Simulation summary

hexagonal BaO₆RbTaTi (P6₃/mmc); DFT (r2SCAN); volume: 13.6 Å³/atom
orthorhombic Ir₂S₃ (Pbcn); DFT (r2SCAN); volume: 15.8 Å³/atom
tetragonal Al₂Nb (I4/mmm); DFT (PBEsol); volume: 16.1 Å³/atom
tetragonal perovskite NbO₃Sr (I4/mcm); DFT (r2SCAN); volume: 13.1 Å³/atom; vs observed: NbO3Sr (Pnma): volume 13.07 Å³/atom (diffraction)
famatinite As₄Ga₃In; DFT (r2SCAN); volume: 24.1 Å³/atom
hexagonal NaNbO₂ (P6₃/mmc); r²SCANh; volume: 10.8 Å³/atom; vs observed: volume 11.01 Å³/atom (diffraction)
cubic Au₄Be₃ (Im3̄m); DFT (r2SCAN); volume: 14.0 Å³/atom
triclinic O₁₂Sc₄Zr₃ (P1̄); DFT (r2SCAN); volume: 11.7 Å³/atom
rhombohedral Cd₄Te₅Zn (R3m); HSE06+D3; volume: 32.3 Å³/atom
rhombohedral AlB₂O₆Y (R3̄); DFT (r2SCAN); volume: 9.7 Å³/atom
monoclinic B₁₅KN₁₈ (Pm); r²SCAN+rVV10; volume: 10.1 Å³/atom
NpTa3B4O16 (C222); DFT (r2SCAN); volume: 9.2 Å³/atom
rhombohedral Bi₂MgNi₂Ti (R3m); DFT (r2SCAN); volume: 19.0 Å³/atom
hexagonal AcCaSb₂ (P6₃/mmc); DFT (r2SCAN); volume: 36.2 Å³/atom
orthorhombic O₈PdRe₂ (Aea2); vdW-DF3-opt2; volume: 15.5 Å³/atom
mullite-type Al₄Bi₂O₉; DFT (r2SCAN); volume: 11.9 Å³/atom; vs observed: volume 11.87 Å³/atom (diffraction)
orthorhombic CuRhTe (Pnma); r²SCAN+rVV10; volume: 16.3 Å³/atom
orthorhombic Bi₂OSr₃ (Pbam); r²SCAN+rVV10; volume: 30.4 Å³/atom
hexagonal NZr (P6₃/mmc); DFT (r2SCAN); volume: 12.3 Å³/atom; vs observed: NZr (Fm-3m): volume 11.99 Å³/atom (diffraction)
hexagonal Mg₅Sr (P6/mmm); DFT (r2SCAN); volume: 27.9 Å³/atom
triclinic Al₂CaMg₃Na₂S₈ (P1); r²SCANh; volume: 23.7 Å³/atom
tetragonal BiSnSrZn (I4/mmm); DFT (r2SCAN); volume: 29.3 Å³/atom
monoclinic BiF₆Tl₃ (P2₁/c); DFT (r2SCAN); volume: 21.1 Å³/atom
Ni3PdSi4 (Pm); DFT (r2SCAN); volume: 12.7 Å³/atom